{"formula": "LaCrCl6", "sg": "Fm-3m", "xc": "PBEsol+U", "net magnetic moment μ [μB/atom]": 0.38}
{"formula": "TiRu₂IrCo₄", "sg": "C2/m", "case": "Zn_Co (site 1 of 3), 1 out of 16", "xc": "HISS", "spin polarization near the Fermi level [%]": 13.40, "maximum local spin moment [μ_B]": 2.040}
{"formula": "Rh2O3(II)-type gallia", "case": "(100) face, t_film = 3.7 Å", "xc": "r²SCAN", "electron affinity χ [eV]": 4.43, "experiment": "Ga2O3 (C2/m): electron affinity = 4 eV (single crystal, (100) face, photoemission spectroscopy)"}
{"formula": "Mg6CrNiO8", "sg": "P4/mmm", "case": "neutral Mg vacancy (site 1 of 3), 32-atom cell", "xc": "r²SCAN", "N(E) within ~0.4 eV of EF [states/eV per atom]": 0.034, "spin polarization near the Fermi level [%]": 99.55, "total spin magnetic moment of the cell [μ_B]": 10, "maximum local spin moment [μ_B]": 2.646}
{"formula": "Mn₈Ga₃Ge", "sg": "Amm2", "xc": "HISS", "calculated electronic band gap [eV]": 0.00}
{"formula": "Mo2C", "sg": "Pnnm", "xc": "LDA", "N(E) within ~0.2 eV of EF [states/eV per atom]": 0.573}
{"formula": "palladinite (palladium monoxide)", "case": "N_O, 1 out of 16", "xc": "HSE06", "substitutional energy [eV]": 2.69}
{"formula": "HfMn2P2", "sg": "I4/mmm", "case": "(100) surface, 5.7 Å film", "xc": "r2SCAN+rVV10", "remark": "doubtful: it includes the strain energy of another functional's geometry", "E_surf [J/m2]": 2.21}
{"formula": "Ag8In3", "sg": "C2/m", "case": "(110) surface, 11.2 Å film", "xc": "BEEF-vdW", "remark": "doubtful: it includes the strain energy of another functional's geometry", "E_surf [J/m2]": 0.78}
{"formula": "strontium orthogermanate", "sg": "P2₁/m", "case": "(010) face, t_film = 14.6 Å", "xc": "AM05", "electron affinity χ [eV]": 1.99}
{"formula": "MgPb₂Se₃", "sg": "P3̄m1", "case": "S_Se (site 3 of 4), 1 out of 18", "xc": "B3PW91", "calculated maximum bandgap in the neighbourhood of the Fermi energy [eV]": 1.089, "calculated HOMO-LUMO gap [eV]": 1.089}
{"formula": "Au₃Bi₅Sb", "sg": "P31m", "case": "V_Bi[0] (3-fold site), 27-site supercell", "xc": "GGA-PBEsol", "N(E) within ~0.4 eV of EF [states/eV per atom]": 0.471}
{"formula": "Fe₆CoNi₃", "sg": "P4mm", "xc": "GGA-PBEsol", "N(E) within ~0.4 eV of EF [states/eV per atom]": 1.109, "spin polarization near the Fermi level [%]": -5.85, "maximum local spin moment [μ_B]": 2.532}
{"formula": "Co₂Pt", "case": "(001) film, around 11 angstroms thick, outermost cobalt swapped out for iron", "xc": "LDA", "net magnetic moment μ [μB/atom]": 1.45}
{"formula": "YAlSi₂", "sg": "P3̄m1", "case": "V_Y[0], 32-site supercell", "xc": "r²SCAN", "remark": "doubtful", "N(E) within ~0.4 eV of EF [states/eV per atom]": 0.221}
{"formula": "Sc₃As₂S", "sg": "P3̄m1", "xc": "GGA-PBEsol", "remark": "without LO-TO splitting", "highest Γ-point phonon frequency [cm-1]": 305}
{"formula": "Hf₂Rh₂In", "sg": "P4/mbm", "xc": "PET-MAD-S 1.6 (machine-learned potential)", "ΔHf [eV per atom]": -0.78}
{"formula": "MnFeSi2", "sg": "P21", "xc": "vdW-DF2", "calculated electronic band gap [eV]": 0.00}
{"formula": "Mg4Pt2Ag5Pd", "sg": "Cm", "xc": "MACE-MPA-0 (machine-learned potential)", "speed of sound (shear waves, polycrystal) [km/s]": 1.897, "ΘD (elastic) [K]": 245.1}
{"formula": "NaCdSb", "sg": "P4/nmm", "case": "Cd_Sb[0], 24-atom supercell, referenced to the pure elements", "xc": "r²SCAN", "remark": "doubtful", "E_form [eV]": 1.61}
{"formula": "Sn₃Ge₅", "sg": "P4̄m2", "case": "Hᵢ[0], 32-site supercell", "xc": "r²SCAN", "maximum host-atom displacement [Å]": 0.452}
{"formula": "Ir₄Sn₃Pb", "sg": "Imm2", "xc": "r²SCAN", "atomic volume [A^3/atom]": 19.9}
{"formula": "Cs₂SnCl₄Br₂", "sg": "I4/mmm", "xc": "GGA-PBEsol", "atomic volume [A^3/atom]": 32.3}
{"formula": "La₃Zn₈In₃", "sg": "C2/m", "case": "Pb_In (8-fold site), 1 out of 6", "xc": "HSE06", "substitutional energy [eV]": 0.17}